Calculated properties

KLaHf2O6 (Fm-3m, #225), in the KLaTi2O6 lattice by PBEsol => wavenumber of the lowest-lying optical phonon at the Brillouin zone centre (negative if imaginary) -306.2 1/cm, average electronic part of the relative permittivity 4.915, n_∞ (orientational average) 2.217, birefringence Δn (n_e − n_o) 0.000
ZnCdGaAl3O8 (R3m), -0.75% biaxial strain in the (0001) plane by MACE-MPA-0 (machine-learned potential) (remark: without LO-TO splitting) => maximum zone-center phonon frequency (no LO-TO splitting) 769 1/cm
ordered Cd0.5Zn0.5Se (P-4m2, #115) by PBEsol (remark: doubtful) => average electronic part of the relative permittivity 7.829
LiAg2Al (Fm-3m, #225) by r2SCAN => mean density of states in a window of roughly ±0.2 eV centred on E_F 0.259 states/eV per atom, Fermi velocity averaged over the Fermi surface 12.76 10⁵ m/s
Fe3Pt2Ni5 (C2/m, #12), +4.5% isotropic strain within the (001) plane by PBE => longest Fe bond length in the first coordination shell 2.819 Å, ε_⊥ (normal to the (001) plane) -5.900 %
InGa2Sb3 (Imm2) by PET-OMAD-S (machine-learned potential) => elastic Debye temperature θ_D 213.0 K
NaBiO3 (R3c, #161) by PBEsol => formation energy per atom -1.09 eV atom⁻¹
Cr3Te4 (C2/m), spins alternating (010) planes by HSE06 => largest local spin magnetic moment μ_spin 3.441 Bohr magnetons; vs measured: Cr3Te4 (monoclinic, C2/m): ordered moment 2.68 μB (single crystal, for Cr, 3 K, field-dependent magnetization M(H))
Hf2SSe2Te (P3m1) by rev-vdW-DF2 => density 7.395 g/cm^3, average nearest-neighbor distance 2.680 Å, a 3.646 Å, unit-cell edge length c 13.16 Å, Hf-site bond length averaged over the 6 nearest neighbours 2.714 Å
HfTi2SiO8 (Pmm2) by revTPSS (remark: doubtful: it includes the strain energy of another functional's geometry) => formation energy per atom -2.99 eV atom⁻¹
MgZnSiO4 (I212121, #24), uniaxially strained by +1.5% along [010] by PBEsol => volume per atom 11.4 Å3/atom
FeCo3Si4 (R3, #146) by LDA => mean density of states in a window of roughly ±0.2 eV centred on E_F 0.741 states/eV per atom, spin polarisation near the Fermi level -14.08 %, largest local spin magnetic moment μ_spin 0.145 Bohr magnetons
Sr2CuSbO6 (Fm-3m, #225) by PBE => mean density of states in a window of roughly ±0.2 eV centred on E_F 0.324 states/eV per atom, largest local spin magnetic moment μ_spin 0.000 Bohr magnetons, spin polarisation near the Fermi level -67.80 %
GeHfO4 (Cmmm, #65) by SevenNet-l3i5+D3(BJ) (machine-learned potential) => formation energy per atom -2.59 eV atom⁻¹
ordered Ta2.5Nb0.5VC4 (P2/m, #10), uniaxially strained by +0.5% along [100] by PBE => volume per atom 10.8 Å3/atom
ordered Hf2Nb0.5Ta2.5Si3 (P3, #143) by PET-OMAD-S (machine-learned potential) => bulk modulus B_0 170 GPa
AlC2N (P2221, #17) by PBEsol => electron effective mass 0.55 m₀
Cu12As4S13 tennantite, +1% isotropic strain within the (001) plane by PBEsol => volume per atom 17.6 Å3/atom; vs measured: unstrained Cu12As4S13 (I-43m): volume 18.24 Å³/atom (diffraction)
PtSTe (P2/m, #10), Pm-ordered, unlike-pair fraction 67% by WC => mean density of states in a window of roughly ±0.4 eV centred on E_F 0.316 states/eV per atom
GeS, 2D sheet, -2.4% equibiaxial in-plane strain by PBE => orientationally averaged effective hole mass (harmonic average) 0.316 m₀, E_strained − E_unstrained 7.570 meV/atom, average in-plane stress (tensile positive) -1.305 N/m
ZnGaAlSe4 (I-4) by PBEsol => bulk modulus B_0 42 GPa
NbWMo2Si8 (I-4m2, #119) by PET-OMAD-S (machine-learned potential) => volume per atom 13.6 Å3/atom
Ge11Sn (P3m1, #156) by PBE => Hill shear modulus 39.60 GPa, aggregate Young's modulus Y (VRH) 96.22 GPa, elastic stiffness constant C11 112.7 GPa, elastic stiffness constant C12 33.71 GPa, elastic stiffness constant C13 19.76 GPa, elastic stiffness constant C33 134.6 GPa
ordered In0.5Al0.5P0.5As0.5 (Pmm2, #25) by PET-OMAD-S (machine-learned potential) => formation energy per atom -0.33 eV atom⁻¹
Ca2TiPbO6 (Fm-3m, #225) by SCAN => volume per atom 13.1 Å3/atom
MoSn3S8 (R-3m, #166), +2.4% isotropic strain within the (0001) plane by PET-MAD-S 1.6 (machine-learned potential) => volume per atom 24.5 Å3/atom
NaYZr2O6 (Amm2), at 6 GPa by r2SCAN+D3(BJ) => volume per atom 13.3 Å3/atom
ordered AlP0.25As0.75 (I-42m, #121) by mBJ => orientationally averaged effective hole mass (harmonic average) 0.332 m₀
Ba2ZrSnO6 (P4/mmm, #123), (110) in-plane biaxial strain of +3.6%, no out-of-plane cell relaxation by PBEsol => E_strained − E_unstrained 38.28 meV/atom, mean in-plane stress (negative in compression) 11.15 GPa
SnSi3 (P-4m2) by PBE => volume per atom 24.0 Å3/atom
TaTi3Si3Ge (Pm, #6) by PBEsol => Ta-site bond length averaged over the 7 nearest neighbours 2.656 Å
GeSi15 (Amm2), +1% biaxial strain in the (010) plane by PBE0@PBE => calculated band gap 1.74 eV